GaAl2B3N6 (Cm), +0.75% uniaxial strain along [010]
functional: vdW-DF-C09
calculated minimum direct band gap: 2.107 eV

HfNb2MoN4 (P2/m)
functional: PET-OMat-S (machine-learned potential)
enthalpy of formation: -0.9 eV/atom

zincblende SiGe (F-43m), at 2 GPa
functional: HSE06@PBE
calculated VBM–CBM gap: 1.0 eV
expt.: Si0.5Ge0.5 (alloy, amorphous): optical gap 1.45 eV (film, hydrogenated a-Si,Ge:H, about 50 at.% Ge, glow discharge, Tauc plot)

KCuH2O2 (C2), at 5 GPa
functional: PBE+D3(BJ)
electron band mass: 0.77 m_0

BiVSe4 (P21/m), started as P21
functional: PET-OMat-S (machine-learned potential)
V/N: 37 Å³ per atom

Li2PdAl (F-43m)
functional: vdW-DF2
total DOS at the Fermi energy: 0.394 states/eV per atom
mean carrier speed at the Fermi energy: 8.160 10⁵ m/s

Ga4NP2Sb (P-4m2)
functional: DFT (PBEsol)
calculated VBM–CBM gap: 0.0 eV

Sr2MgWO6 (I4/m)
functional: HSE06@PBE
calculated VBM–CBM gap: 4.8 eV
expt.: optical gap 3.6 eV (at room temperature, from the onset of optical absorption)